DFT results

HfTi6Mn2 (space group C2/m); r²SCAN; average volume per atom: 16 A^3/atom
YZnAl (space group P63/mmc); r²SCAN; average volume per atom: 21 A^3/atom
MgIn2SnAs4 (space group I-42m); r2SCAN+rVV10; average volume per atom: 28 A^3/atom
Bi4Te5S (space group R-3m, no. 166); HSE06+D3; average volume per atom: 31 A^3/atom
CsAs3O8 (space group C2/c); HSE; average volume per atom: 15 A^3/atom [observed: volume = 14.53 Å³/atom (293 K, diffraction)]
Ag8Ge4TeSe4S7 (space group P1, no. 1); r2SCANh; average volume per atom: 24 A^3/atom
Sr2ReN3 (space group C2/c, no. 15); r²SCAN; average volume per atom: 16 A^3/atom
cubic GeTe (space group Fm-3m); r2SCANh; average volume per atom: 27 A^3/atom [observed: volume = 26.81 Å³/atom (diffraction)]
Mg2As2O7 (space group C2, no. 5); r2SCAN+U; average volume per atom: 12 A^3/atom [observed: Mg2As2O7 (C2/m): volume = 11.77 Å³/atom (diffraction)]
UWSi (space group Pnma, no. 62); r²SCAN; average volume per atom: 17 A^3/atom
La5HgTe4 (space group I4/m); r2SCAN+rVV10; average volume per atom: 34 A^3/atom
La4Ru2Cl (space group R-3m); r2SCAN+rVV10; average volume per atom: 29 A^3/atom
BiSb2Te3 (space group P-3m1, no. 164); rev-vdW-DF2; average volume per atom: 33 A^3/atom
Cu2ZnGeTe2S2 (space group C2, no. 5); r²SCAN; average volume per atom: 22 A^3/atom
Mg4Cd2N (space group I41/amd, no. 141); r²SCAN; average volume per atom: 18 A^3/atom
K7AgCa8Bi8Cl48 (space group P-3, no. 147); HSEsol; average volume per atom: 31 A^3/atom
YTi3N4 (space group Pm-3m, no. 221); r2SCAN+rVV10; average volume per atom: 11 A^3/atom
FeCoSb4 (space group P2/m, no. 10); r²SCAN; average volume per atom: 20 A^3/atom
TmVO4 (space group I41/amd, no. 141); r²SCAN; average volume per atom: 13 A^3/atom [observed: volume = 12.66 Å³/atom (diffraction)]
NaLaW2O8 (space group I-4, no. 82); HSE06+D3; average volume per atom: 13 A^3/atom
Hg8Zn3NiTe12 (space group P1, no. 1); r2SCAN+rVV10; average volume per atom: 32 A^3/atom
CsZnBr3 (space group C2/c); r2SCAN+rVV10; average volume per atom: 34 A^3/atom
Ag2MgSiSe4 (space group I-4); r2SCAN+rVV10; average volume per atom: 25 A^3/atom
Hg3Te2Se (space group Imm2, no. 44); r2SCAN+rVV10; average volume per atom: 33 A^3/atom
B20 RhSi; r²SCAN; average volume per atom: 13 A^3/atom [observed: RhSi (P21/c): volume = 13.04 Å³/atom (diffraction)]
La4Ti3O12 (space group R-3, no. 148); HSE; average volume per atom: 12 A^3/atom [observed: volume = 12.33 Å³/atom (diffraction)]
Tl2ZnSnTe4 (space group I-42m, no. 121); HSE; average volume per atom: 33 A^3/atom
Li2CdGeS4 (space group Pmn21); r2SCAN+rVV10; average volume per atom: 21 A^3/atom [observed: volume = 21.10 Å³/atom (296 K, diffraction)]
Rb3InS3 (space group C2/m); HSE; average volume per atom: 35 A^3/atom
YPdSn (space group Pnma, no. 62); r²SCAN; average volume per atom: 22 A^3/atom
MgZn4Se5 (space group I-4, no. 82); r²SCAN; average volume per atom: 23 A^3/atom
Y24ZnTa8N32 (space group Fmmm, no. 69), spin-paired calculation; r²SCAN; average volume per atom: 13 A^3/atom